First-principles data

Pd2YSi2(102) surface (space group I4/mmm); PBEsol; surface energy σ: 1.62 J m⁻²
InSiS3 (space group R-3); HSE06; p-type Fermi surface complexity factor calculated with the HSE06 hybrid functional: 2.9; smallest principal hole effective mass (HSE06): 0.90 m0; largest eigenvalue of the HSE06 hole effective mass tensor: 0.92 m0; HSE06 minimum direct VB1–VB2 splitting near the VBM: 0.60 eV; assured Nv*K* for holes (HSE06): 2.9; assured DOS mass md* for holes from HSE06: 1.84 m0
CdMg2Se3 (space group Cc), interstitial fluorine atom; r2SCAN+rVV10, against HSE06's band edges; donor CTL below the CB minimum: 2.27 eV; acceptor ionization energy: 0.62 eV; depth of the deepest CTL from the closest band edge: 0.62 eV
Cu6TaNbS8 (space group P-4m2), (001) surface; r²SCAN; surface energy σ: 0.50 J m⁻²
Ga2CoMn (space group P4/mmm); r²SCAN; maximum on-site magnetic moment: 3.32 Bohr magnetons; volume magnetization μ0M: 0.59 T; spin polarization ratio at the Fermi energy (absolute value): 14 %; energy advantage of parallel spin alignment over the best alternative arrangement: 27 meV per magnetic atom [experiment: Ga2CoMn (Fm-3m): saturation moment per atom 0.335 μB (5 K, magnetometry)]
AlInAg2Te2Se2 (space group C2); HSE06; computed E_gap: 1.50 eV
W2PrLiO8 (space group P-1); r²SCAN; crystal density: 6.78 g/cm3; ΔE vs. competing phases: -10 meV atom⁻¹
VTi2O5 (space group C2/c); r2SCAN+U+rVV10; maximum on-site magnetic moment: 2.00 Bohr magnetons; volume magnetization μ0M: 0.00 T; energy advantage of parallel spin alignment over the best alternative arrangement: -4 meV per magnetic atom
V2ZnO6(100) surface (space group C2/m); r²SCAN; r2SCAN molecular adsorption energy of H2: -0.18 eV
Zr3Ge2 (space group P4/mbm); r²SCAN; specific surface energy of the easiest face in its most favourable termination: 1.70 J m⁻²
CrSi17N24 (space group Pm); r²SCAN; volume: 10.5 Å³ per atom
Zn3HgTe4(230) surface (space group Pmn2_1); r²SCAN; surface energy σ: 0.22 J m⁻²